Computed values

Sr2AuP [R3m, No. 160] was studied in DFT-PBEsol, where its lowest optical phonon at the zone centre (negative if imaginary) equals 60.46 cm⁻¹.

Within DFT-r2SCAN, HfZrO4 [Cmmm] (+0.75% shear strain between [100] and [001]) is found to have a theoretical smallest direct gap of 4.140 eV.

Within rSCAN, BeAg2SiTe3S [P1, No. 1] is found to have a theoretical band gap of 1.48 eV.

defect chalcopyrite CdAl2Te4 [I-4] was studied in DFT (LDA), where its hole mass (harmonic mean over directions) equals 0.285 m_e.

Within DFT-r2SCAN, TiTaSi [I4/mmm, No. 139] is found to have a density of 8.584 g/cm³, a mean distance to the nearest neighbour of 2.611 Å, a lattice constant a of 3.763 Å, a lattice constant c of 14.04 Å and a mean distance from the Ti site to its 5 nearest neighbours of 2.682 Å.

Within DFT (LDA), Ge5S2SeTe2 [I4mm, No. 107] (remark: doubtful: the gap is so narrow that the bands may be inverted) is found to have a mean electron mass of 0.13 m_e.

Within DFT-PBEsol, Li12As2BiP [Imm2, No. 44] (-3.6% uniaxial strain along [010], other dimensions held) is found to have an energy relative to the unstrained cell of 6.681 meV/atom and a uniaxial stress, positive in tension of -3.680 GPa.

Within WC, AuAg2Bi4 [C2/m, No. 12] is found to have a density of states within about 0.2 eV of the Fermi level of 0.397 states/eV per atom.

Within DFT-PBEsol, CoNi7B4 [Amm2, No. 38] (+2% uniaxial strain along [001], other dimensions held) is found to have a net moment of 0.05 μB/atom.

Ti5Ta [P-62m, No. 189] (+2.4% uniaxial strain along [0001]) was studied in DFT-r2SCAN, where its density of states within about 0.2 eV of the Fermi level equals 1.376 states/eV per atom, its energy relative to the unstrained cell equals 5.573 meV/atom and its uniaxial stress, positive in tension equals 3.975 GPa.

As measured, unstrained Al2Cu (I4/mcm) has a volume of 14.96 Å³/atom (diffraction). θ-Al2Cu [I4/mcm] (+1.2% biaxial strain in the (100) plane) was studied in SevenNet-0 (machine-learned potential), where its volume equals 14.9 Å³/atom.

VPbO2 [R-3m, No. 166] was studied in mBEEF, where its density of states within about 0.2 eV of the Fermi level equals 0.982 states/eV per atom, its mean Fermi velocity equals 1.965 10⁵ m/s, its spin polarisation near the Fermi level equals 92.67 % and its largest spin moment on one atom equals 1.885 μB.